TaTiWMo intermetallic (F4̄3m); PBEsol; mean atomic volume 16.0 A^3/atom
Ru₄CoAl₅ intermetallic (P4/mmm); optB88-vdW; mean atomic volume 13.2 A^3/atom
YZnNiSn₂ intermetallic (I4̄m2), cell parameters taken from YZnNiGe₂; PBEsol (remark: without LO-TO splitting); highest phonon wavenumber at q = 0 (without LO–TO splitting) 301 cm-1
Sr₃Bi₂O₈ (strontium bismuth oxide) (R3̄m); PET-OMAD-S (machine-learned potential); lowest zone-center optical phonon frequency (negative if imaginary) -131.6 cm-1
ordered PbS₀.₂₅Te₀.₇₅ (C2/m), ε_[010] = +0.75%, uniaxial; HSE06; theoretical band gap Eg 1.11 eV
Ga₂Si₂S₃O₃ (P1); PBEsol; theoretical lowest direct bandgap 2.021 eV
CaGaN (calcium gallium nitride) (P4/nmm); vdW-DF3-opt2; mean atomic volume 15.8 A^3/atom; vs experimental value: volume = 16.05 Å³/atom (diffraction)
TaFeTeSe₂ (Pm); MS-B86bl (remark: not the ground state; doubtful: it includes the strain energy of another functional's geometry); E_form -0.43 eV/atom
Sr₂ZrMnO₆ (strontium zirconium manganese oxide) (Fm3̄m); PBEsol+DMFT (remark: not the ground state); highest long-lived on-site d-electron moment in the paramagnetic (PM) phase 2.930 Bohr magnetons; highest instantaneous on-site magnetic moment of the d electrons 3.135 Bohr magnetons
Y₂PtAu intermetallic (Amm2), cell parameters taken from Y₂PtCu; PBEsol; resistivity ρ at 300 K 17.2 micro-ohm cm
MgTlO6I (P312), at 4 GPa; M08-SO; theoretical lowest direct bandgap 5.649 eV
RbKH₂I₄ (I422); MACE-MPA-0 (machine-learned potential); E_form -0.89 eV/atom